DFT results

SnGe in R-3m by AM05 -> calculated energy band gap 0.0 eV
LaZnSbO(100) surface in P4/nmm, film thickness 4.2 Å by HSEsol -> calculated energy band gap 1.2 eV
PbCl2-type thorium disulfide in Pnma by HSE03 -> calculated energy band gap 1.4 eV
diamond cubic Si in Fd-3m by HSE06@PBE -> calculated energy band gap 1.1 eV; vs measured: band gap = 1.14 eV (diamond)
ordered AlP0.4As0.6 in Cm by HSE03 -> calculated energy band gap 1.9 eV
B3As2Sb(100) surface in Imm2, film thickness 5.2 Å by DFT (LDA) -> calculated energy band gap 0.0 eV
fluorite-type Al2Cu(110) surface, film thickness 6.1 Å by DFT (LDA) -> calculated energy band gap 0.0 eV; vs measured: bulk Al2Cu (Al2Cu type, I4/mcm): band gap = 0 eV (a metal, no gap)
BAl5N6 in P1 by DFT-r2SCAN -> calculated energy band gap 4.2 eV
ScAl3O6(10-10) surface in P-3m1, film thickness 8.2 Å by DFT-HSE06 -> calculated energy band gap 4.7 eV
AlGa2Nb3N8 in Pm by PBE0 -> calculated energy band gap 3.4 eV
4H-tin disulfide in P6_3mc, two-dimensional crystal, 2 monolayers by PBE0@PBE -> calculated energy band gap 2.9 eV; vs measured: bulk SnS2 (4-layer polytype, P63mc): band gap = 2.22 eV (optical absorption)
alpha-cristobalite SiO2 in P41212, (001) surface, 6.9 Å film by DFT-PBE -> calculated energy band gap 3.7 eV; vs measured: bulk SiO2 (quartz, P3121): band gap = 9.0 eV (approximate)